Simulation summary

Compound  Space group  System  Theory  Remark  Result  expt.
MnFeCoNi  R3m  +1.5% biaxial strain in the (0001) plane  DFT (PBEsol)  -  lattice constant a 2.474 Å; lattice constant c 23.99 Å; density 8.945 g/cm³; mean distance to the nearest neighbour 2.433 Å; shortest distance from Fe to its first shell of neighbours 2.474 Å; longest distance from Fe to its first shell of neighbours 2.485 Å  -
Au3Cu  P2_1/m  -  DFT-LDA  -  density of states within about 0.4 eV of the Fermi level 0.285 states/eV per atom  -
InZnI3  C2/m  -  r2SCAN+rVV10  -  median energy of the optical transitions 5.433 eV  -
AgSbTe2  Cmmm  -  hybrid DFT (HSE06)  -  calculated band gap 0.00 eV  AgSbTe2 (alloy, Fm-3m): optical gap 0.38 eV (295 K, infrared diffuse reflectance onset)
LiTaO2  P3m1  P3m1 order with 25% unlike pairs  DFT (r2SCAN)  -  density 9.533 g/cm³; mean distance to the nearest neighbour 2.050 Å; lattice constant a 2.916 Å; lattice constant c 20.81 Å  -
TaNbIr6  P-6m2  -  TPSS  doubtful: it includes the strain energy of another functional's geometry  formation energy -0.64 eV/atom  -
LaOs2In2B  P4/mmm  -  hybrid DFT (HSE06)  -  calculated band gap 0.00 eV  -
IrNi6  R-3m  -  SevenNet-l3i5 (machine-learned potential)  -  bulk modulus 228 GPa  -
CsRbO2  C2221  C2 order with 75% unlike pairs  hybrid DFT (HSE06)  -  energy relative to the C2/c order 0.214 meV/atom  -
Sr2BiTaO6  Amm2  on the lattice of Ba2BiTaO6  DFT (PBEsol)  doubtful  hole mass (harmonic mean over directions) 0.624 m_e  -
ScSi2  Cmcm  -  DFT (r2SCAN)  -  density of states within about 0.2 eV of the Fermi level 0.361 states/eV per atom; shear modulus (Hill average) 74.87 GPa; Young's modulus (Hill average) 177.2 GPa; Poisson's ratio (Hill average) 0.183; longitudinal speed of sound in a polycrystal 7.617 km/s; transverse speed of sound in a polycrystal 4.744 km/s  -
V2SSe3  Pmm2  -  rVV10  -  density of states within about 0.4 eV of the Fermi level 0.419 states/eV per atom; spin polarisation near the Fermi level -27.10 %; largest spin moment on one atom 0.918 μB  -